Calculated properties

Within MACE-MPA-0 (machine-learned potential), InGaTe₃ [Cc, monoclinic] is found to have a cell volume per atom of 34.5 Å3/atom. Within MACE-MPA-0 (machine-learned potential), L12 Pd₃Fe is found to have a cell volume per atom of 14.8 Å3/atom. Within LDA, InLiO [P4/mmm, tetragonal] (at a pressure of 10 GPa) is found to have a cell volume per atom of 11.6 Å3/atom. Hf₃ZrN₄ [Cmmm, orthorhombic] was studied in PET-MAD-S 1.6 (machine-learned potential), where its cell volume per atom equals 11.8 Å3/atom. LiLaV₂O₇ [I4̄m2, tetragonal] was studied in GGA-PBEsol, where its cell volume per atom equals 11.7 Å3/atom. Within GGA-PBE, chalcopyrite NaPN₂ [I4̄2d, tetragonal] (-0.8% (001) biaxial strain) is found to have a cell volume per atom of 11.1 Å3/atom. In the lab, unstrained NaPN2 (I-42d) shows a volume of 10.78 Å³/atom (diffraction). rubidium auride (RbAu) [Pm3̄m, cubic] was studied in LAK, where its cell volume per atom equals 36.7 Å3/atom. Experimentally, it has a volume of 34.41 Å³/atom (293 K, diffraction). Within PET-OMat-S (machine-learned potential), Pb₂Cd₂S₃Se [P3m1, trigonal] is found to have a cell volume per atom of 31.8 Å3/atom. Within GGA-PBE, Ba₂AlTaSe₆ [P4/mmm, tetragonal] (at a pressure of 3 GPa) is found to have a cell volume per atom of 25.6 Å3/atom. Pt₂Ni₂GeSi₃ [Pm, monoclinic] (-0.8% (001) biaxial strain) was studied in PET-OMat-S (machine-learned potential), where its cell volume per atom equals 14.0 Å3/atom. Within LDA, GaAlNP [P3m1] (-1% biaxial strain in the (0001) plane) is found to have a cell volume per atom of 14.4 Å3/atom. Within GFN1-xTB (tight binding), Ga3AlP4 [R3m] (at 1.5 GPa) is found to have a cell volume per atom of 21.8 Å3/atom. Within r²SCAN, Cr₃TlB₄ [Pmmm, orthorhombic] (remark: doubtful) is found to have a cell volume per atom of 10.9 Å3/atom. Ga₂AlP₃ [P3m1, trigonal] (-1% (0001) biaxial strain) was studied in GFN1-xTB (tight binding), where its cell volume per atom equals 21.8 Å3/atom. Within PET-OMAD-S (machine-learned potential), GaAlAsSb [P3m1, trigonal] (uniaxially strained by +1.6% along [0001]) is found to have a cell volume per atom of 25.9 Å3/atom. Hf₃N₂O₃ [Cmcm, orthorhombic] was studied in PET-OMAD-S (machine-learned potential), where its cell volume per atom equals 13.7 Å3/atom. KCdSb [P4/nmm] was studied in r²SCAN, where its cell volume per atom equals 32.2 Å3/atom. α-quartz germanium oxide was studied in SevenNet-l3i5 (machine-learned potential), where its cell volume per atom equals 14.4 Å3/atom. As measured, it has a volume of 13.53 Å³/atom (diffraction). Within PET-OMat-S (machine-learned potential), Ba₂SnTiO₆ [P4/mmm, tetragonal] is found to have a cell volume per atom of 13.9 Å3/atom. Within SCAN, NiAs-type PtSb [P63/mmc] is found to have a cell volume per atom of 20.3 Å3/atom. Experiment gives PtSb (P63/mmc) a volume of 20.20 Å³/atom (diffraction). SnCO₄ [Cc, monoclinic] was studied in PET-MAD-S 1.6+D3(BJ) (machine-learned potential), where its cell volume per atom equals 11.8 Å3/atom. Within GGA-PBEsol, PbSb₂Te₄ [I4̄m2, tetragonal] is found to have a cell volume per atom of 33.6 Å3/atom. cubic tungstic oxide was studied in PET-MAD-S 1.6 (machine-learned potential), where its cell volume per atom equals 13.7 Å3/atom. As measured, WO3 (P21/c) has a volume of 13.22 Å³/atom (diffraction). Within GFN1-xTB (tight binding), In3AlN4 [R3m] (-3% biaxial strain in the (10-10) plane) is found to have a cell volume per atom of 15.6 Å3/atom.